Simulation summary

Compound  Symmetry  Case  Functional  Remark  Result  experiment
orthorhombic Ba2ScO3  Immm  -  DFT (PBEsol)  without LO-TO splitting  highest-frequency Γ mode without LO–TO splitting 453 1/cm  -
rhombohedral MgZr2N  R3m  -  DFT (PBEsol)  without LO-TO splitting  highest-frequency Γ mode without LO–TO splitting 530 1/cm  -
LiCu2VSeS3  Cm  -  DFT-LDA  -  longitudinal wave speed c_L in a polycrystal 3.660 km s⁻¹; shear sound speed (polycrystalline) 1.926 km s⁻¹; Θ_D (elastic) 235.9 K  -
1T-platinum diselenide  P-3m1  +2.25% shear, axes [11-20] and [0001]  HSE06+D3(BJ)  doubtful: it relaxed to a cell whose proportions differ from the given one's by over 8%  DOS within ~0.2 eV of E_F 0.172 states/eV per atom; average band velocity magnitude at E_F 3.945 10⁵ m/s; E(ε) − E(0) 1.775 meV atom⁻¹; shear stress 1.379 GPa  -
rhombohedral Ba3P2O8  R-3m  -  r2SCAN+D3(BJ)-ATM  -  mean atomic volume 15 A^3/atom  volume 14.54 Å³/atom (diffraction)
tetragonal LaMn2AlGaGe  P4mm  -  DFT-LDA  -  magnetic moment 0.2 μB per atom  -
orthorhombic molybdenum  Ibam  -  HSE06 hybrid DFT  -  calculated band gap 0.0 eV  Mo (Im-3m): band gap 0 eV (a metal, no gap)
RbCsCaH4  I4mm  -  rev-vdW-DF2  -  CBM effective mass 0.75 mₑ  -
trigonal SrSnSO6  P312  -  PBE0-1/3  -  bulk modulus B 123 GPa  -
rhombohedral InGa4AsP4  R3m  -  PET-OMat-S (machine-learned potential)  without LO-TO splitting  highest-frequency Γ mode without LO–TO splitting 366 1/cm  -
Ga5PAs4  I-4  -  GW (G0W0@HSE06)  -  calculated band gap 2.0 eV  GaP0.2As0.8 (alloy, F-43m): band gap 1.67 eV (polycrystal, 1e+17 carriers per cm³, 300 K, direct, electroreflectance)
rhombohedral LaInS2  R-3m  -  r2SCAN meta-GGA  -  harmonic mean of the directional hole effective masses 0.392 mₑ; Voigt–Reuss–Hill shear modulus 19.90 GPa; E_Hill 51.53 GPa; elastic stiffness coefficient c11 74.94 GPa; elastic stiffness coefficient c12 26.13 GPa  -
cubic Ta3Se  Pm-3n  -  WC  -  mean atomic volume 17 A^3/atom  -
orthorhombic Hf2CrN3  Immm  ε_biax = -1.5% in the (001) plane  r2SCAN meta-GGA  -  unit-cell parameter a 3.078 Å; cell length b 4.413 Å; c-axis length 9.467 Å; ρ_calc 11.65 g/cc; mean NN distance 2.165 Å; shortest Cr nearest-neighbour distance 2.169 Å  -
monoclinic LiAgIn2Se2S2  C2  -  DFT (PBEsol)  -  heat of formation -0.7 eV atom⁻¹  -
NbRuRhAl  P4mm  -  PET-MAD-S 1.6 (machine-learned potential)  -  elastic stiffness coefficient c44 85.07 GPa; Poisson's ratio ν_H in the Hill approximation 0.365; longitudinal wave speed c_L in a polycrystal 5.464 km s⁻¹; shear sound speed (polycrystalline) 2.519 km s⁻¹; Θ_D (elastic) 344.3 K  -
Cr2AlB2  Cmmm  -  DFT-LDA  -  DOS within ~0.4 eV of E_F 0.562 states/eV per atom  -
MgZnHg4Se4Te2  Cm  -  DFT (PBEsol)  -  Voigt–Reuss–Hill shear modulus 14.92 GPa; E_Hill 40.57 GPa; ω_max(Γ) of the simulation cell 258.2 1/cm; mixing energy relative to MgZn5Se4Te2 and MgHg5Se4Te2 in the P31m structure -1.405 meV atom⁻¹; Poisson's ratio ν_H in the Hill approximation 0.359; longitudinal wave speed c_L in a polycrystal 3.121 km s⁻¹  -
monoclinic CoC2N2S2  C2/m  pressurized to 2 GPa  DFT-LDA  doubtful  mean atomic volume 13 A^3/atom  CoC2N2S2 (C2/m) at ambient pressure: volume 16.72 Å³/atom (300 K, diffraction)
Sc2SbBi  P63/mmc  -  DFT-LDA  without LO-TO splitting  highest-frequency Γ mode without LO–TO splitting 251 1/cm  -
Cd6S3SeTe2  P3m1  -  MGGAC  -  CBM effective mass 0.18 mₑ  -
rhombohedral Cu5In  R32  -  r2SCAN meta-GGA  -  calculated band gap 0.0 eV  -
rhombohedral CrGeS2  R-3m  -  MACE-MPA-0 (machine-learned potential)  not the ground state  bulk modulus B 42 GPa  -
cubic Y3Al  Pm-3m  -  DFT-LDA  -  DOS within ~0.2 eV of E_F 1.172 states/eV per atom; average band velocity magnitude at E_F 3.057 10⁵ m/s  -
trigonal CaInGeH  P3m1  -  DFT (PBEsol)  -  mean atomic volume 20 A^3/atom  -
hexagonal ZrCuIn  P63/mmc  -  HISS  -  DOS within ~0.2 eV of E_F 0.227 states/eV per atom  -
monoclinic MgTeSe4  P2/c  -  DFT (PBEsol)  -  DOS within ~0.4 eV of E_F 0.442 states/eV per atom; Voigt–Reuss–Hill shear modulus 10.69 GPa; E_Hill 29.46 GPa; Poisson's ratio ν_H in the Hill approximation 0.378; longitudinal wave speed c_L in a polycrystal 3.312 km s⁻¹; shear sound speed (polycrystalline) 1.470 km s⁻¹  -
δ-Pd2Al3  P-3m1  pressurized to 1.5 GPa  HSE06 hybrid DFT  -  mean atomic volume 16 A^3/atom  -
rhombohedral CdZn3O4  R-3m  -  r2SCAN meta-GGA  -  CBM effective mass 0.19 mₑ  -
tetragonal Ba2Ca2SbTe2Cl  I4/mmm  -  mBEEF  -  harmonic mean of the directional hole effective masses 0.415 mₑ  -
tetragonal IrPt2Zn  P4/mmm  -  HSE06 hybrid DFT  -  bulk modulus B 256 GPa  -
wurtzite boron nitride  -  -  r2SCAN+rVV10  -  lowest ω_opt(Γ) (< 0 if imaginary) 486.0 1/cm; lattice thermal conductivity at 300 K, averaged over x, y and z 666.2 W m⁻¹ K⁻¹; phonon thermal conductivity κ_ph in the plane normal to c at 300 K 681.9 W m⁻¹ K⁻¹; lattice contribution to the c-axis thermal conductivity at 300 K 634.9 W m⁻¹ K⁻¹; isotopically pure lattice thermal conductivity κ_pure at 300 K, averaged over x, y and z 1306 W m⁻¹ K⁻¹  BN (cubic, F-43m): thermal conductivity 760 W/(m K) (300 K); BN (hexagonal, P63/mmc): thermal conductivity 400 W/(m K) (in the basal plane), thermal conductivity 3 W/(m K) (along c, approximate value)